compound, symmetry, system, method, atomic volume [Å³ per atom], measured
SnGeSi4O12, C2, -1.6% biaxial strain in the (001) plane, SevenNet-l3i5 (machine-learned potential), 13.8, -
LiNbO2, P63/mmc, +1% biaxial strain in the (0001) plane, MACE-MPA-0 (machine-learned potential), 10.3, unstrained LiNbO2 (P63/mmc): volume = 9.66 Å³/atom (diffraction)
ordered CdS0.5Te0.5, #156, +4.5% biaxial strain in the (0001) plane, MACE-MPA-0 (machine-learned potential), 33.1, -
delafossite ScCuO2, #166, at 3 GPa, r2SCAN, 12.6, ScCuO2 (R-3m) at ambient pressure: volume = 12.75 Å³/atom (diffraction)
Ru6Ir, #164, at 6 GPa, SevenNet-l3i5 (machine-learned potential), 13.8, -
ordered AlAs0.4Sb0.6, #119, +1% biaxial strain in the (001) plane, PBEsol, 26.9, -
corundum-type titanium(III) oxide, #167, -, PBEsol, 10.2, volume = 10.44 Å³/atom (diffraction)
Cd2ZnS3, #119, +1.5% biaxial strain in the (001) plane, PBE, 24.1, -
rock-salt HfN, Fm-3m, -1.6% biaxial strain in the (001) plane, r2SCAN, 11.3, unstrained HfN (Fm-3m): volume = 11.53 Å³/atom (diffraction)
L12 Pt3Mn, #221, -, LDA, 14.1, volume = 14.83 Å³/atom (diffraction)
carbon dioxide (CO2), #180, -, PBE, 8.3, "CO2 (Pa-3): volume = 14.82 Å³/atom (150 K, diffraction)"
YSc2In2N5, R3m, -3% biaxial strain in the (0001) plane, PBE, 12.2, -
carbon (C), #148, -, non-SCC DFTB (tight binding), 5.8, "C (Fd-3m): volume = 5.67 Å³/atom (293 K, diffraction)"
CoPdSbAs, #25, -1.2% biaxial strain in the (001) plane, PET-OMAD-S (machine-learned potential), 16.6, -
TiNb4Ru5, #123, -, r2SCAN, 15.5, -
La2PtAuAl6, Cm, at 2 GPa, PBE, 20.4, -
ordered InSe0.5S0.5, #186, at 4 GPa, PBE+D3(BJ), 25.2, -
ordered AlP0.4As0.6, #119, +1% uniaxial strain along [100], MACE-MPA-0 (machine-learned potential), 22.3, -
ordered Sb2Se0.5Te2.5, #166, -, rev-vdW-DF2, 31.7, -
ordered CdSe0.5Te0.5, #156, -, Stillinger-Weber (force field), 30.7, -
SrBaRu2O6, #225, at 4 GPa, PBE, 12.5, -
LaPbAlTiO6, P4/nmm, -, r2SCAN, 11.6, -
ZrTiSi2, Pmn21, -, PET-MAD-S 1.6 (machine-learned potential), 16.3, -
K3CdFe2F9, #123, -, PBE+U, 15.8, -